DFT results

At the AM05 level, P substituting for S in K2MoO3S (P-1) (1 in 4) shows a theoretical largest gap near EF of 1.739 eV and a theoretical highest occupied to lowest unoccupied eigenvalue gap of 0.314 eV.
At the HSE06 level, a V_Tl× center (site 1 of 2) in FrTl3I4 (Cmmm) (simulation box of 32 atoms) shows a theoretical largest gap near EF of 2.973 eV, a theoretical highest occupied to lowest unoccupied eigenvalue gap of 0.000 eV, a total magnetic moment per cell of 1 Bohr magnetons and a highest spin moment of any atom of 0.109 Bohr magnetons.
According to HISS, a Fe_Zn center (site 1 of 3) in Hg2Zn3Se5 (Cm) (substitution level 1/9) (remark: doubtful: the cell isn't fully relaxed) has a theoretical largest gap near EF of 1.115 eV, a theoretical highest occupied to lowest unoccupied eigenvalue gap of 1.115 eV, a total magnetic moment per cell of 4 Bohr magnetons and a highest spin moment of any atom of 3.653 Bohr magnetons.
In the lab, CdGeP2 (I-42d) shows a band gap of 1.8 eV. At the DD-PBE0 level, chalcopyrite CdGeP2 (I-42d) shows a theoretical largest gap near EF of 1.340 eV and a theoretical highest occupied to lowest unoccupied eigenvalue gap of 1.340 eV.
At the HSE06 level, a Cd_Zn center (site 4 of 7) in Zn7S4Se3 (Cm) (substitution level 1/14) shows a theoretical largest gap near EF of 2.540 eV and a theoretical highest occupied to lowest unoccupied eigenvalue gap of 2.540 eV.
According to r²SCAN, a Pb_Se× center (site 1 of 2) in Pb5Se3Te2 (Immm) (simulation box of 30 atoms) has a theoretical largest gap near EF of 0.218 eV and a theoretical highest occupied to lowest unoccupied eigenvalue gap of 0.000 eV.
At the HSE06 level, an I_Br center in HPbSeBr (C2/m) (substitution level 1/6) shows a theoretical largest gap near EF of 2.370 eV and a theoretical highest occupied to lowest unoccupied eigenvalue gap of 2.370 eV.
At the optB88-vdW level, N substituting for O (site 3 of 4) in SrZrGe2O7 (C2) (1 in 21) (remark: doubtful) shows a theoretical largest gap near EF of 2.453 eV.
According to LDA, YMg15C16N32 (R-3m) has a theoretical largest gap near EF of 3.392 eV and a theoretical highest occupied to lowest unoccupied eigenvalue gap of 0.000 eV.
In experiments on undoped Cd2ZnSe3 (alloy, P63mc), the band gap is 1.99 eV (295 K, photoluminescence). At the r²SCAN+D4 level, an As_Se center (next to 2 Cd and 2 Zn) in Cd2ZnSe3 (Imm2) (substitution level 1/15) shows a theoretical largest gap near EF of 1.112 eV and a theoretical highest occupied to lowest unoccupied eigenvalue gap of 0.000 eV.
According to r²SCAN+D3(BJ)-ATM, a Zn_Al center (site 2 of 2) in Ga3Al4N7 (R-3m) (25% Zn-doped) (remark: doubtful: the moment doesn't fit the electron count, so bands are partly filled on this k-mesh) has a theoretical largest gap near EF of 2.395 eV and a theoretical highest occupied to lowest unoccupied eigenvalue gap of 0.000 eV.
According to DD-r²SCANH, MgZrTa2O8 (P2) has a theoretical largest gap near EF of 6.357 eV and a theoretical highest occupied to lowest unoccupied eigenvalue gap of 6.357 eV.
According to HSE06, Rb2LiAsO4 (Cmc2_1) has a theoretical largest gap near EF of 5.608 eV and a theoretical highest occupied to lowest unoccupied eigenvalue gap of 5.608 eV.
At the PBEsol+D3(BJ) level, Zn substituting for Ga in BaSbGaS4 (P21/m) (1 in 4) shows a theoretical largest gap near EF of 1.701 eV and a theoretical highest occupied to lowest unoccupied eigenvalue gap of 0.000 eV.
Experiment gives BaTiO3 (tetragonal, P4mm) a band gap of 3.3 eV. At the MS1 level, BaTiO3 (C2221) shows a theoretical largest gap near EF of 2.587 eV and a theoretical highest occupied to lowest unoccupied eigenvalue gap of 2.587 eV.
At the HSE06 level, Ba2AgSbO6 (I4/m) shows a theoretical largest gap near EF of 2.098 eV and a theoretical highest occupied to lowest unoccupied eigenvalue gap of 2.098 eV.
Measurements on undoped SiO2 (phase not stated) find a band gap of 9.0 eV (indirect). At the r²SCAN level, a Re_Si center (site 1 of 2) in silicon dioxide (C2/c) (substitution level 1/18) shows a theoretical largest gap near EF of 3.015 eV and a theoretical highest occupied to lowest unoccupied eigenvalue gap of 1.520 eV.
According to HSE06, a neutral Ge vacancy (next to 4 Pt) in Ti3Pt2NiGe3 (P3m1) (36-atom cell) has a theoretical largest gap near EF of 0.203 eV and a theoretical highest occupied to lowest unoccupied eigenvalue gap of 0.000 eV.
According to HSE06, a Cd_Ag center in AgHg2TlS4 (I-42m) (substitution level 1/4) has a theoretical largest gap near EF of 0.343 eV and a theoretical highest occupied to lowest unoccupied eigenvalue gap of 0.000 eV.
At the HSE06 level, InGaSSe (P2/m) shows a theoretical largest gap near EF of 2.045 eV and a theoretical highest occupied to lowest unoccupied eigenvalue gap of 2.045 eV.
When undoped Al2SiO5 (andalusite, Pnnm) is measured, the band gap is 9.2 eV (300 K, normal-incidence specular reflectance). According to r²SCAN, Bi substituting for Si in Al2SiO5 (Pnnm) (1 in 4) has a theoretical largest gap near EF of 3.037 eV and a theoretical highest occupied to lowest unoccupied eigenvalue gap of 0.377 eV.
Experimentally, Cd0.5Zn0.5S0.5Se0.5 (wurtzite, P63mc) has a band gap of 2.45 eV (film, 300 K, optical transmission). According to HSE12s, a Cu_Zn center (next to 4 S) in CdZnSSe (P-4m2) (substitution level 1/8) (remark: doubtful) has a theoretical largest gap near EF of 1.298 eV.
At the HISS level, a Cu_Au center (4-fold site) in KAuH3 (I4/mmm) (substitution level 1/8) shows a theoretical largest gap near EF of 2.602 eV and a theoretical highest occupied to lowest unoccupied eigenvalue gap of 2.602 eV.
At the HSE06 level, a neutral In vacancy (site 1 of 3) in In3Ga5N8 (Pm) (32-atom cell) shows a theoretical largest gap near EF of 0.852 eV, a theoretical highest occupied to lowest unoccupied eigenvalue gap of 0.852 eV, a total magnetic moment per cell of 3 Bohr magnetons and a highest spin moment of any atom of 0.708 Bohr magnetons.